formula	space group	case	functional	remark	result	observed
CoRu$_2$Sb	Fm-3m	-	DFT-LDA	-	DOS within ~0.2 eV of E$_F$ 1.299 states/eV per atom; Fermi-surface average of v$_F$ 2.025 10⁵ m/s; near-E$_F$ spin polarization -37.46 %; maximum site-projected spin moment 1.652 Bohr magnetons	-
MgPt4Zn3	I4/mmm	-	HLE17	-	DOS within ~0.2 eV of E$_F$ 0.192 states/eV per atom	-
Mg$_2$CoSn	P6$_3$/mmc	-	DFT (PBEsol)	-	DOS within ~0.2 eV of E$_F$ 0.571 states/eV per atom	-
V$_3$RhPt$_4$	Amm2	-	vdW-DF-cx	-	DOS within ~0.2 eV of E$_F$ 1.041 states/eV per atom	-
YCu$_3$P$_2$	P-3m1	-	DFT (r2SCAN)	-	DOS within ~0.2 eV of E$_F$ 0.065 states/eV per atom; polycrystalline shear modulus in the Voigt-Reuss-Hill approximation 28.74 GPa; aggregate Young's modulus Y (VRH) 79.96 GPa; elastic stiffness constant C$_{11}$ 230.8 GPa; elastic stiffness constant C$_{12}$ 93.77 GPa; elastic stiffness constant C$_{13}$ 74.93 GPa	-
orthorhombic NiGe	Pnma	+1.5% [010]/[100] shear strain	DFT (r2SCAN)	-	DOS within ~0.2 eV of E$_F$ 0.302 states/eV per atom; strain energy E$_s$ 1.107 meV atom⁻¹; shear stress τ 1.767 GPa	-
MnPd$_2$Au	Fm-3m	-	TM	-	DOS within ~0.2 eV of E$_F$ 0.237 states/eV per atom; Fermi-surface average of v$_F$ 7.474 10⁵ m/s; near-E$_F$ spin polarization -0.13 %; maximum site-projected spin moment 4.045 Bohr magnetons	-
WTa2VC3	R3m	-	OFR2	-	DOS within ~0.2 eV of E$_F$ 0.424 states/eV per atom	-
Hf3MoC3N	Amm2	-	MN12-SX	-	DOS within ~0.2 eV of E$_F$ 0.249 states/eV per atom	-
Nb$_2$TiMo	P4/mmm	uniaxial ε_[001] = +1%, ε$_⊥$ = 0	v2-sregTM	-	DOS within ~0.2 eV of E$_F$ 1.336 states/eV per atom; Fermi-surface average of v$_F$ 3.799 10⁵ m/s	-
La$_3$Tl$_4$Sn$_2$	C2/m	-	DFT (r2SCAN)	-	DOS within ~0.2 eV of E$_F$ 0.305 states/eV per atom	-
Mo$_3$Fe	Pm-3n	-	DFT-LDA	-	DOS within ~0.2 eV of E$_F$ 1.589 states/eV per atom; maximum site-projected spin moment 0.001 Bohr magnetons	-
MnGe	P2$_1$3	+3% uniaxial deformation along [001]	AM05	-	DOS within ~0.2 eV of E$_F$ 0.618 states/eV per atom; near-E$_F$ spin polarization 4.87 %; maximum site-projected spin moment 2.050 Bohr magnetons	MnGe (P213): ordered moment = 1.81 μB (for Mn, in a model of a helix of constant moment, at 1.8 K, by neutron diffraction, on a powder)
Pd$_5$Li$_2$Sb	I4/mmm	with the lattice vectors of Pd$_5$Cu$_2$Sb	OFR2	-	DOS within ~0.2 eV of E$_F$ 0.390 states/eV per atom	-
Cr2B	I4/mcm	-	vdW-DF3-opt2	-	DOS within ~0.2 eV of E$_F$ 0.866 states/eV per atom	-
UGe$_2$	Cmmm	under biaxial strain of +4.5% in the (100) plane, other dimensions fixed	DFT-LDA	-	DOS within ~0.2 eV of E$_F$ 1.986 states/eV per atom; near-E$_F$ spin polarization 63.84 %; maximum site-projected spin moment 1.478 Bohr magnetons; strain energy E$_s$ 48.76 meV atom⁻¹; average in-plane stress (tensile positive) 8.194 GPa	unstrained UGe2 (orthorhombic, Cmmm): ordered moment = 1.4 μB (for U, quoted from earlier experiment)
FeCo$_7$	P-6m2	-	AM05	-	DOS within ~0.2 eV of E$_F$ 0.974 states/eV per atom; near-E$_F$ spin polarization -55.30 %; maximum site-projected spin moment 2.409 Bohr magnetons	-
Mg$_2$Au$_2$Ga	Fdd2	-	r2SCAN+D4	-	DOS within ~0.2 eV of E$_F$ 0.298 states/eV per atom	-
NbAg$_2$	Immm	with the lattice vectors of NbPd$_2$	DFT (PBEsol)	-	DOS within ~0.2 eV of E$_F$ 0.596 states/eV per atom; Fermi-surface average of v$_F$ 3.929 10⁵ m/s; polycrystalline shear modulus in the Voigt-Reuss-Hill approximation 67.12 GPa; aggregate Young's modulus Y (VRH) 184.3 GPa; Poisson's ratio (Hill) 0.373; longitudinal sound speed in the polycrystalline material 5.431 km s⁻¹	-
HfAl2Ga6	P6/mmm	-	DFT (PBEsol)	doubtful: the k-mesh, or the interpolation on it, may be too coarse	DOS within ~0.2 eV of E$_F$ 0.430 states/eV per atom	-
TaTiV$_5$Pd	Immm	-	vdW-DF2	-	DOS within ~0.2 eV of E$_F$ 1.525 states/eV per atom	-
Mn2CrSe4	P-42m	-	DFT-LDA	doubtful: the run may have ended in a false, metastable or unconverged electronic or spin state	DOS within ~0.2 eV of E$_F$ 1.503 states/eV per atom; near-E$_F$ spin polarization -26.14 %; maximum site-projected spin moment 3.101 Bohr magnetons	-
LaAuCuGa2	P4/nmm	-0.5% biaxial strain in the (001) plane	DFT (r2SCAN)	-	DOS within ~0.2 eV of E$_F$ 0.532 states/eV per atom; average in-plane stress (tensile positive) -0.712 GPa	-
Sc$_4$BiTeSeS	P2/m	-	BEEF-vdW	-	DOS within ~0.2 eV of E$_F$ 0.533 states/eV per atom	-
Ta$_7$W	Cmmm	-1% uniaxial deformation along [100]	OFR2	-	DOS within ~0.2 eV of E$_F$ 1.204 states/eV per atom	-
CeNi	Cmcm	-	HISS	-	DOS within ~0.2 eV of E$_F$ 0.609 states/eV per atom; Fermi-surface average of v$_F$ 3.286 10⁵ m/s	-
Mo$_2$CrMn	Fm-3m	-	WC	-	DOS within ~0.2 eV of E$_F$ 1.029 states/eV per atom; Fermi-surface average of v$_F$ 3.161 10⁵ m/s	-
Ni5LiP	P4/mmm	+4.5% uniaxial strain along [110], other dimensions held	DFT-LDA	-	DOS within ~0.2 eV of E$_F$ 1.187 states/eV per atom; maximum site-projected spin moment 0.000 Bohr magnetons	-
FeRhCu$_2$	P4/mmm	-	WC	-	DOS within ~0.2 eV of E$_F$ 0.800 states/eV per atom; Fermi-surface average of v$_F$ 2.983 10⁵ m/s; near-E$_F$ spin polarization -43.70 %; maximum site-projected spin moment 3.000 Bohr magnetons	-
PtNi$_3$Ge$_4$	Pm	+3% uniaxial deformation along [010]	DFT (PBEsol)	-	DOS within ~0.2 eV of E$_F$ 0.321 states/eV per atom; strain energy E$_s$ 4.106 meV atom⁻¹; σ (uniaxial, tension positive) 3.067 GPa	-
WCo3Si5	I-4m2	+0.8% biaxial strain in the (001) plane	DFT (PBEsol)	-	DOS within ~0.2 eV of E$_F$ 0.281 states/eV per atom; strain energy E$_s$ 1.529 meV atom⁻¹; average in-plane stress (tensile positive) 2.443 GPa	-
Nb$_3$Fe$_2$Cu	P4/mmm	-	DFT-LDA	-	DOS within ~0.2 eV of E$_F$ 0.997 states/eV per atom; near-E$_F$ spin polarization 34.24 %; maximum site-projected spin moment 0.936 Bohr magnetons	-